| compound | symmetry | case | theory | remark | top zone-centre optical mode [1/cm] | experimental value |
|---|---|---|---|---|---|---|
| rutile WO2 | P42/mnm | - | DFT-r2SCAN | without LO-TO splitting | 727 | - |
| InAlSb$_{2}$ | No. 160 | sheared by +4.5% between the [11$\bar{2}$0] and [0001] axes | PET-OMat-S (machine-learned potential) | without LO-TO splitting | 294 | - |
| zinc-blende FeN | - | - | DFT (LDA) | without LO-TO splitting | 666 | - |
| SiGe | No. 51 | (100) biaxial strain, ε$_{∥}$ = +2.4%, ε$_{⊥}$ = 0 | Tersoff (force field) | without LO-TO splitting | 484 | Si0.5Ge0.5 (diamond-type random alloy, Fd-3m): highest zone-centre phonon = 490 cm⁻¹ (film, 300 K, Raman scattering) |
| CdCo$_{6}$Ge$_{6}$ | No. 191 | - | DFT-PBE | without LO-TO splitting | 342 | - |
| Li$_{3}$PS$_{4}$ | No. 121 | uniaxial [110] strain of +2% | optB88-vdW | without LO-TO splitting | 503 | - |
| TiZr$_{2}$O$_{6}$ | No. 71 | under 6 GPa | DFT-PBE | without LO-TO splitting | 660 | - |
| NbWTaSi6 | Fmm2 | - | MACE-MPA-0 (machine-learned potential) | without LO-TO splitting | 385 | - |
| wurtzite ZnSe | P63mc | +2.4% biaxial strain in the (10-10) plane, other dimensions held | PBEsol+D3 | without LO-TO splitting | 210 | unstrained ZnSe (zinc blende, F-43m): highest zone-centre phonon = 205 cm⁻¹ (powder, 300 K, Raman scattering) |
| MoS$_{2}$ | - | ultrathin sheet | DFT-PBEsol | without LO-TO splitting | 472 | - |
| GeC | P63/mmc | at 0.5 GPa | MACE-MPA-0+D3(BJ) (machine-learned potential) | without LO-TO splitting | 744 | - |
| Al$_{3}$P$_{2}$As | No. 156 | +1.5% strain along [0001], no Poisson relaxation | DFT (LDA) | without LO-TO splitting | 431 | - |
| CuPt-type InGaP$_{2}$ | - | -2% (0001) biaxial strain | DFT (LDA) | without LO-TO splitting | 370 | unstrained InGaP2 (alloy, F-43m): highest zone-centre phonon = 372 cm⁻¹ (infrared transmission) |
| CdZnF$_{4}$ | No. 65 | - | PBEsol+D3 | without LO-TO splitting | 504 | - |
| CdSc$_{2}$S$_{4}$ | No. 82 | - | PET-OMAD-S+D3(BJ) (machine-learned potential) | without LO-TO splitting | 371 | - |
| CuTe | - | ultrathin sheet | PBE+D3 | without LO-TO splitting | 193 | - |